Calculated properties

crystal; space group; system; theory; remark; result; observed
ZnCuCr4Se8; F-43m; -; DFT (PBEsol); -; net magnetic moment μ 0.79 μB per atom; -
MoWNb2; P4/mmm, #123; v_Nb^×, periodic cell with 32 atoms; r2SCAN+SOC; -; DOS within ~0.4 eV of EF 0.726 states/eV per atom; -
AlS; C2/m, #12; -; TPSSh; -; theoretical Eg 2.05 eV; -
In7Pd3; Im-3m, #229; Ni_Pd, 1 out of 12; HSE06 hybrid DFT; -; substitution energy E_sub 1.12 eV; -
TiZr2Ge2; P4/mbm, #127; -; rev-vdW-DF2; -; DOS within ~0.4 eV of EF 0.861 states/eV per atom; -
Mo3Ti2; R-3m, #166; (11-20) slab, 8.8 Å thick film; DFT-LDA; -; WF 4.96 eV; -
Al5PAsSb3; Imm2, #44; (010) slab, 8.4 Å thick film; DFT (PBEsol); -; theoretical Eg 0.54 eV; -
Zr3TaSe8; -; neutral Zr vacancy (site 2 of 2) in a sheet, 36-atom cell, from the pure elements; r2SCAN meta-GGA; -; ΔEf 6.25 eV; -
LiSbO3; R-3c, #167; (11-20) slab, 10.4 Å thick film; HISS; -; theoretical Eg 3.72 eV; -
GaCuZr; F-43m, #216; v_Zr^×, periodic cell with 48 atoms; r2SCAN+SOC; -; DOS within ~0.4 eV of EF 0.459 states/eV per atom; -
MnFrO6At; P312, #149; Mn_i^×, periodic cell with 27 atoms; DFT (PBEsol); not the ground state; "total spin magnetic moment of the cell 12.01 Bohr magnetons; largest on-site spin moment 4.627 Bohr magnetons"; -
GaNb; I41/amd, #141; (001) slab, 4.9 Å thick film; r2SCAN meta-GGA; -; surface energy γ 1.69 J m⁻²; -
PbAt2; R-3m, #166; free-standing 2D crystal, 2-layer stack; rev-vdW-DF2; -; electron band mass 0.18 m_e; -
Ir7SbSi10; Pm, #6; middle pair; DFT (PBEsol); -; DOS within ~0.4 eV of EF 0.210 states/eV per atom; -
Ga3NiY3Si2; P-62m, #189; -; PBEsol+DMFT; -; "largest persistent d-electron local moment in the paramagnet 0.093 Bohr magnetons; max. d-shell μ_inst 1.018 Bohr magnetons; m*/m_band 1.087"; -
Fe2Sb3; R-3c, #167; (10-11) slab, 5.2 Å thick film; DFT (PBEsol); -; "DOS within ~0.2 eV of EF 0.928 states/eV per atom; DOS spin polarization near EF -42.00 %; largest on-site spin moment 2.271 Bohr magnetons"; -
Zn3HgS3Te; Amm2; -; r2SCAN meta-GGA; -; orientationally averaged effective hole mass (harmonic average) 0.275 m_e; -
hexagonal InGdO3; -; F_O (site 4 of 4), 1 out of 18; r2SCAN meta-GGA; doubtful; "total spin magnetic moment of the cell 41.94 Bohr magnetons; largest on-site spin moment 6.927 Bohr magnetons"; -
Co4BC; Fdd2, #43; -; HISS; doubtful: the cell and its end members may not have kept one structure; ΔH_mix relative to Co2C (Pnnm) and Co2B (Pnnm) 240.2 meV/atom; -
InMg2PN4; Pmn21, #31; Ge_In, 1 out of 8; MACE-MPA-0 (machine-learned potential); -; substitution energy E_sub 0.12 eV; -
In6Pd; P4/mmm, #123; v_In^× (site 2 of 3), supercell of 28 atoms, under palladium-rich conditions; r2SCAN-L; doubtful: it includes the strain energy of another functional's geometry; ΔEf 0.04 eV; -
VScF6; Fm-3m, #225; Va_F^×, periodic cell with 32 atoms; WC; -; "DOS within ~0.4 eV of EF 0.443 states/eV per atom; DOS spin polarization near EF 100 %; total spin magnetic moment of the cell 9 Bohr magnetons; largest on-site spin moment 2.221 Bohr magnetons"; -
Pd4WV; P4/mmm, #123; (110) slab, 7.7 Å thick film; DFT (PBEsol); -; surface energy γ 2.40 J m⁻²; -
Ru5W; -; (10-10) slab, t_film ≈ 8 Å, surface ∥ parent {11-20}_hex, Ir replacing the outermost Ru; HSE06 hybrid DFT; -; WF 4.68 eV; -
Pd3Ag13; Amm2; Au substituting for Ag (site 4 of 7), 1 in 26; r2SCAN+SOC; -; DOS within ~0.4 eV of EF 0.250 states/eV per atom; -
zinc-blende GaN; -; Co_Ga, 1 out of 16; DFT-LDA; -; "total spin magnetic moment of the cell 3.998 Bohr magnetons; largest on-site spin moment 2.560 Bohr magnetons"; -
Sc6GeAs2Te3; P-1, #2; -; optB88-vdW; -; DOS within ~0.4 eV of EF 0.412 states/eV per atom; -
NaNpCO5; Pmn21; -; r2SCAN meta-GGA; doubtful: it includes the strain energy of another functional's geometry; E_f -2.51 eV/atom; formation enthalpy -1886 kJ/mol (298.15 K, solution calorimetry in 1.00 M HCl)
PdRb2Se2; Immm, #71; v_Rb^×, 35-atom simulation cell, with respect to the elemental phases; r2SCAN+D3(BJ)-ATM; -; ΔEf 2.80 eV; -
Ba2PbBr3I3; P-62m; -; r2SCAN-L; -; electron band mass 0.74 m_e; -
CoPdNi; P3m1; -; MACE-MPA-0 (machine-learned potential); -; "elastic stiffness constant C44 59.83 GPa; Poisson's ratio νH in the Hill approximation 0.322"; -
Zn3Sb2O6; P21/c, #14; -; r2SCAN meta-GGA; -; εs 8.2; -